At the MACE-MPA-0 (machine-learned potential) level, TaVMoO8 [Cm] shows an average volume per atom of 13.9 Å³/atom. At the r2SCANh+D4 level, Ag₂GaAlS₄ [I-4] (+1.6% biaxial strain parallel to (001)) shows a theoretical smallest valence-to-conduction band gap at the same k-point of 2.644 eV. According to DFT-PBEsol, Al₂Au [I4/mcm] (+2.25% biaxial strain parallel to (110)) has a density of states within about 0.2 eV of the Fermi energy of 0.361 states/eV per atom, a strain energy of 5.307 meV per atom and a mean in-plane stress σ∥ (positive = tensile) of 1.986 GPa. At the SCAN level, MgSiN₂ [P3m1] (under an applied pressure of 12 GPa) shows a theoretical electronic band gap of 2.56 eV. When MgSiN2 (wurtzite-type superstructure, orthorhombic, Pna21) at ambient pressure is measured, the band gap is 5.6 eV (powder, X-ray absorption and emission spectroscopy). At the DFT (LDA) level, Pt₃PdGeSi₃ [Pm] (ε_[100] = +1%, uniaxial) shows an average volume per atom of 14.9 Å³/atom. According to DFT-PBEsol, Li2HfO3 [C2/m] has an average volume per atom of 10.6 Å³/atom. At the DFT-PBEsol level, Pd3IrPt2Ge3 [Pm] (+3% biaxial strain in the (010) plane) shows an average volume per atom of 15.1 Å³/atom. At the DFT-PBE level, B2 ScAl [Pm-3m] (-1.2% biaxial strain in the (001) plane) shows an average volume per atom of 19.2 Å³/atom. At the r2SCAN+D3(BJ) level, BaLi2S2 [P-3m1] shows an average volume per atom of 22.5 Å³/atom. At the PBE+D3(BJ) level, NbS₂ [P-3m1] shows a lowest zone-centre optic mode frequency (negative when imaginary) of 235.4 cm-1. At the r2SCAN+D4 level, CaC2-II [C2/c] (remark: doubtful: it includes the strain energy of another functional's geometry) shows a formation enthalpy of -0.19 eV per atom. Measurements on CaC2 (α) find a formation enthalpy of -62.8 kJ/mol (298 K). At the PET-MAD-S 1.6 (machine-learned potential) level, ZrTi₂N₃ [I4/mmm] (-2% biaxial strain parallel to (001)) shows a lowest zone-centre optic mode frequency (negative when imaginary) of 147.8 cm-1. At the SevenNet-l3i5 (machine-learned potential) level, BaSrTiSnO₆ [I-4] shows an average volume per atom of 13.5 Å³/atom. At the DFT-PBEsol level, SrAl₂HfO₆ [P4/mmm] shows a formation enthalpy of -3.06 eV per atom. At the GW (G0W0 from PBE) level, MgZnO₂ [R-3m] shows a theoretical smallest valence-to-conduction band gap at the same k-point of 4.583 eV. In the lab, MgZnO2 (alloy, P63mc) shows a band gap of 4.5 eV (film). According to CHGNet 0.3.0 (machine-learned potential), InGa₃N₄ [Cm] (+0.5% biaxial strain parallel to (100)) has an average volume per atom of 12.8 Å³/atom.